DFT results

Formula & Space group & Case & experiment & Functional & Remark & Result \\
\hline
CaGaAsO & P63mc & on the lattice of CaAlAsO & - & r2SCAN & - & calculated direct band gap 2.289 eV \\
Fe3PtPd2 & No. 65 & - & - & HSE06 & doubtful: it relaxed to a cell whose proportions differ from the given one's by over 8%; without LO-TO splitting & maximum zone-center phonon frequency (no LO-TO splitting) 229 1/cm \\
strontium metaphosphate (SrP2O6) & No. 12 & - & - & PET-MAD-S 1.6 (machine-learned potential) & - & lowest zone-center optical phonon frequency (negative if imaginary) -293.1 1/cm \\
Sb4S5 & No. 4 & - & - & MACE-MPA-0+D3(BJ) (machine-learned potential) & doubtful: it relaxed to a cell whose proportions differ from the given one's by over 8% & lowest zone-center optical phonon frequency (negative if imaginary) 21.31 1/cm \\
ScAgSiSn & No. 47 & - & - & HSE06 & - & formation enthalpy -0.26 eV per atom \\
GaAlBP3 & No. 156 & biaxially strained by +1.5% in the (0001) plane & - & MACE-MPA-0 (machine-learned potential) & - & mean atomic volume 18.2 Å3/atom \\
CdI2-type silicon disulfide & - & -0.5% axial strain in the [11-20] direction & - & HSE06+D3(BJ) & - & calculated direct band gap 2.883 eV \\
BaCaSr2Au8 & C2/m & - & - & r2SCAN & - & calculated energy band gap 0.00 eV \\
tetradymite-type Sb2SeTe2 & R-3m & - & - & optPBE-vdW & - & lowest zone-center optical phonon frequency (negative if imaginary) 42.16 1/cm \\
yttrium fluorosulfide (YSF) & No. 62 & - & YSF (P63/mmc): volume = 19.88 Å³/atom (diffraction) & LDA & - & mean atomic volume 19.4 Å3/atom \\
NbW2Si6 & C222 & - & - & PBEsol & - & mean atomic volume 13.6 Å3/atom \\
ordered Ga0.5Al0.5N & No. 160 & at 2 GPa & - & evGW0@r²SCAN & - & calculated energy band gap 4.59 eV \\
Ti2Co & No. 139 & at 2 GPa & - & r2SCAN & without LO-TO splitting & maximum zone-center phonon frequency (no LO-TO splitting) 348 1/cm \\
Sc5Ni3 & P4/mmm & - & - & HSE06 & - & density of electronic states g(E) within roughly 0.2 eV on either side of the Fermi level 0.648 states/eV per atom \\
SrCoO6Br & P312 & +0.5% uniaxial strain along [0001] & - & DD-RSH-CAM & - & calculated energy band gap 4.68 eV \\
Al3As2Sb & P3m1 & at 2 GPa & - & r2SCAN & - & volume strain εV -2.760 % \\
RbCdP & P63/mmc & - & - & vdW-DF3-opt1 & - & calculated energy band gap 0.19 eV \\
ZrPtNi4 & F-43m & at 5 GPa & - & N12 & - & density of electronic states g(E) within roughly 0.2 eV on either side of the Fermi level 0.970 states/eV per atom \\
Ti2Ta & No. 63 & keeping the Ti2V lattice & - & HSE06 & - & calculated energy band gap 0.00 eV \\
Rh2CuAl & No. 123 & - & - & HSE06 & - & mean atomic volume 12.9 Å3/atom \\
3R-molybdenum diselenide & No. 160 & biaxially strained by +2.4% in the (0001) plane & - & vdW-DF-cx & - & strain energy per atom 15.28 meV/atom; mean in-plane stress (negative in compression) 4.812 GPa \\
Ag4Al3 & Immm & - & - & WC & - & density of electronic states g(E) within roughly 0.2 eV on either side of the Fermi level 0.266 states/eV per atom \\
MgYSn2 & No. 123 & - & - & LDA & - & density of electronic states g(E) within roughly 0.2 eV on either side of the Fermi level 0.463 states/eV per atom; mean carrier speed at the Fermi energy 6.858 10⁵ m/s; Voigt–Reuss–Hill shear modulus 28.10 GPa; E_VRH 73.87 GPa; elastic stiffness coefficient c11 87.44 GPa; elastic stiffness coefficient c12 56.36 GPa \\
ScAgGa & No. 187 & -0.75% axial strain in the [1-100] direction & - & HISS & without LO-TO splitting & maximum zone-center phonon frequency (no LO-TO splitting) 221 1/cm \\